Within MACE-MPA-0 (machine-learned potential), Tl2CO (P3m1) is found to have a volume per atom of 18.8 Å^3/atom.
HfSiO4 (Cmmm) was studied in r2SCAN, where its volume per atom equals 10.1 Å^3/atom. In experiments on HfSiO4 (I41/amd), the volume is 10.73 Å³/atom (diffraction).
Zn2HfSnO6 (Cm) was studied in SevenNet-l3i5+D3(BJ) (machine-learned potential), where its volume per atom equals 12.5 Å^3/atom.
Within PET-OMat-S (machine-learned potential), ordered CaW0.5Mo0.5O4 (I-4) is found to have a volume per atom of 13.5 Å^3/atom.
PdNiSi2 (Pmc21) was studied in PET-OMat-S (machine-learned potential), where its volume per atom equals 13.5 Å^3/atom.
Al4SbPAs2 (Pm) was studied in GFN1-xTB (tight binding), where its volume per atom equals 22.3 Å^3/atom.
Within r2SCAN, ScInAlN3 (scandium indium aluminum nitride) (P3m1) is found to have a volume per atom of 10.8 Å^3/atom.
Zn2SnSiO6 (R3) was studied in rigid-ion Morse (force field), where its volume per atom equals 10.1 Å^3/atom.